With MACE-MPA-0 (machine-learned potential), we obtain for Y3GeS2 (space group C2/c, no. 15) a bulk modulus B_0 of 76 GPa.

With PBEsol, we obtain for orthorhombic PdSi (at p = 1.5 GPa) a volume per atom of 14.4 A^3/atom. In the lab, PdSi (Pnma) at ambient pressure shows a volume of 14.65 Å³/atom (diffraction).